First-principles data

At the DFT (PBEsol) level, SrCaZr2O6 (P4/mmm, no. 123) shows a cell volume per atom of 14.0 A^3/atom.
At the SevenNet-0 (machine-learned potential) level, Cu2GaScO4 (P-3m1, no. 164) shows a cell volume per atom of 12.2 A^3/atom.
According to PBE+D3(BJ), Ga2TeSe (P-6m2) (+1.2% biaxial strain in the (0001) plane) has a cell volume per atom of 27.6 A^3/atom.
At the PET-OMAD-S+D3(BJ) (machine-learned potential) level, InGaAlP3 (P3m1, no. 156) (-2% (0001) biaxial strain) shows a cell volume per atom of 20.8 A^3/atom.
At the DFT (PBE) level, SrMnSi2 (I4/mmm, no. 139) (at a pressure of 4 GPa) shows a cell volume per atom of 20.1 A^3/atom.
At the DFT (PBEsol) level, InGa4P3As2 (R3m, no. 160) (-2% (10-10) biaxial strain) shows a cell volume per atom of 21.5 A^3/atom.
Measurements on CaFeOS (P63mc) at ambient pressure find a volume of 17.29 Å³/atom (293 K, diffraction). According to revTPSS, CaFeOS (Cmc21, no. 36) (at a pressure of 8 GPa) has a cell volume per atom of 15.4 A^3/atom.
According to DFT (LDA), SnGe5Se2Te4 (Cm) (-2% uniaxial strain along [001]) has a cell volume per atom of 24.8 A^3/atom.
Experimentally, Al2Cu (I4/mcm) has a volume of 14.96 Å³/atom (diffraction). According to DFT (PBEsol), fluorite-type Al2Cu has a cell volume per atom of 15.7 A^3/atom.
According to DFT (r2SCAN), TiTaW6 (Pmmm, no. 47) (+1.6% (001) biaxial strain) has a cell volume per atom of 16.4 A^3/atom.
At the DFT (PBEsol) level, MnFeTi2O6 (R3) (remark: not the ground state) shows a cell volume per atom of 10.3 A^3/atom.
At the rVV10 level, Sn2Ge2SSe3 (Pm, no. 6) (+1.5% (001) biaxial strain) shows a cell volume per atom of 26.8 A^3/atom.
At the PET-OMAD-S (machine-learned potential) level, Ge7Si (Amm2, no. 38) shows a cell volume per atom of 22.4 A^3/atom.
At the PBE+D3(BJ) level, Cs2Pb2Cl3I3 (P-4m2) (at 6 GPa) shows a cell volume per atom of 36.3 A^3/atom.
According to PET-OMat-S (machine-learned potential), SnWO5 (Pmc21, no. 26) (+2% (100) biaxial strain) has a cell volume per atom of 18.4 A^3/atom.
At the DFT (r2SCAN) level, Cd4Se2STe (Pmm2, no. 25) (uniaxial [100] strain of -3%) shows a cell volume per atom of 29.1 A^3/atom.